DFT results

formula  theory  mean atomic volume [Å³ per atom]  observed
theta-AlF$_3$  DFT (r2SCAN)  11.7  volume = 11.63 Å³/atom (diffraction)